Formula	Symmetry	System	Method	Result	lab value
Ni13Pt2	P-1	(001) surface	r2SCAN	E_surf 2.08 J/m²	-
K₂SnTe₃	Cmce, no. 64	-	r2SCAN	atomic volume 37.1 Å3/atom	volume 36.01 Å³/atom (170 K, diffraction)